TlHg₂LiSe₃S (Cm, #8) by PET-MAD-S 1.6 (machine-learned potential) → mean atomic volume 28 Å³/atom
IrBaGe (P4/nmm, #129), +3% biaxial strain parallel to (001) by DFT-PBEsol (remark: without LO-TO splitting) → maximum zone-center phonon frequency (no LO-TO splitting) 217 cm^-1
Ga3SbNAs3 (Pmm2) by BLYP (remark: doubtful: it includes the strain energy of another functional's geometry) → formation energy 0.1 eV atom⁻¹
Ti₂SiC (P4/mmm, #123) by LDA (VWN) → density of electronic states g(E) within roughly 0.4 eV on either side of the Fermi level 0.273 states/eV per atom
In₂AgSc (Fm3̄m, #225) by DFT (r2SCAN) → formation energy -0.2 eV atom⁻¹
HfRu₂Ge₂ (I4/mmm, #139) by DFT (r2SCAN) → formation energy -0.4 eV atom⁻¹
LaCuTe (P-6m2), on the lattice of LaPdTe by DFT (r2SCAN) → in-plane ρλ product 69.78 10⁻¹⁶ Ω m², ρλ figure of merit for c-axis transport 67.19 10⁻¹⁶ Ω m²
WMo₂Ta₃B₆ (C2, #5) by hybrid DFT (HSE06) → formation energy -0.7 eV atom⁻¹
Mn₂Pb₂S₃Te (Pm, #6) by HSEsol → mean atomic volume 27 Å³/atom
AlGa₂AgLa (Imm2, #44) by SCAN → computed Eg 0.0 eV
PdNaCsH₂ (I4mm, #107), -0.75% biaxial strain parallel to (001) by DFT (LDA) → computed Eg 0.3 eV
Cu₃TaTi₂ (Pmmm, #47) by hybrid DFT (HSE06) (remark: doubtful: it relaxed to a cell whose proportions differ from the given one's by over 8%) → density of electronic states g(E) within roughly 0.2 eV on either side of the Fermi level 0.684 states/eV per atom
Hf2CrN3 (Immm) by OFR2 → density of electronic states g(E) within roughly 0.2 eV on either side of the Fermi level 0.269 states/eV per atom, spin polarization near EF -22.12 %, largest local magnetic moment (spin contribution) 2.662 μB
MoCa₂O₅ (C2, #5), pressurized to 6 GPa by PET-OMAD-S (machine-learned potential) → mean atomic volume 14 Å³/atom
ZnCP₂ (R3̄m, #166) by DFT-PBEsol → formation energy 0.6 eV atom⁻¹
NbCuO₃ (C2/m, #12) by hybrid DFT (HSE06) (remark: without LO-TO splitting) → maximum zone-center phonon frequency (no LO-TO splitting) 926 cm^-1
ZnBeS₂ (P4̄m2, #115) by DFT (LDA) → electron effective mass m* 0.38 mₑ
BaVAsO6 (P312) by DFT (r2SCAN) → lowest zone-centre optic mode frequency (negative when imaginary) -76.49 cm^-1, direction-averaged optical dielectric constant 4.381, orientationally averaged refractive index in the long-wavelength limit 2.093
Zn₃CdO₄ (P4̄m2, #115), [001] axis strained uniaxially by +1% by r²SCANh → computed Eg 1.5 eV; vs measured: Zn3CdO4 (alloy, P63mc): band gap 2.46 eV (film, near-band-edge luminescence)
Nb₂HfSi₂C₅ (P3m1, #156) by SevenNet-0 (machine-learned potential) → bulk elastic modulus 205 GPa
Ir₂VTaO₈ (Immm, #71), +0.5% biaxial strain parallel to (001) by DFT (r2SCAN) → mean atomic volume 11 Å³/atom
NbTiGe (P4/nmm, #129) by DFT (LDA) (remark: doubtful: it includes the strain energy of another functional's geometry) → formation energy -0.6 eV atom⁻¹
Hg₃Cd₃S₄Te₂ (P3m1, #156) by Stillinger-Weber (force field) → bulk elastic modulus 54 GPa
GaAlSc₂N₄ (C2/m, #12) by r²SCAN+SOC → formation energy -1.4 eV atom⁻¹
LaY3Ag2 (P4/mmm) by MACE-MPA-0 (machine-learned potential) → bulk elastic modulus 43 GPa
RhAlF₆ (R3̄, #148) by N12 (remark: doubtful) → electron effective mass m* 5.34 mₑ
GaCoIrSc (F4̄3m, #216) by hybrid DFT (HSE06) → density of electronic states g(E) within roughly 0.2 eV on either side of the Fermi level 0.092 states/eV per atom, G_VRH 110.0 GPa, VRH-averaged elastic modulus E 275.9 GPa, elastic tensor component C11 310.1 GPa, elastic tensor component C12 125.7 GPa, elastic tensor component C44 123.7 GPa
In₄PAsSb₂ (R3m, #160), pressurized to 0.5 GPa by DFT (r2SCAN) → cell length a 4.428 Å, c-axis lattice parameter 43.48 Å, calculated density 5.455 g/cm^3, average nearest-neighbor distance 2.669 Å, distance from indium to the closest atom in its first coordination shell 2.564 Å, longest In bond length in the first coordination shell 2.828 Å
SnHfS₄ (P3̄m1, #164), (0001)-plane biaxial strain: +1.5%, cell clamped out of plane by CAM-B3LYP → computed Eg 4.8 eV
Cu₂RbCs₃P₂ (Pm, #6), (100)-plane biaxial strain: -3.6%, cell clamped out of plane by DFT (r2SCAN) → average nearest-neighbor distance 2.861 Å, distance from rubidium to the closest atom in its first coordination shell 3.484 Å, longest Rb bond length in the first coordination shell 3.949 Å
RaNiBr6 (R-3m) by hybrid DFT (HSE06) (remark: without LO-TO splitting) → maximum zone-center phonon frequency (no LO-TO splitting) 284 cm^-1
chalcopyrite SnZnP₂, +2% biaxial strain parallel to (001) by DFT (LDA) → computed minimum vertical band gap 0.493 eV; vs measured: unstrained SnZnP2 (I-42d): band gap 1.66 eV (298 K, direct)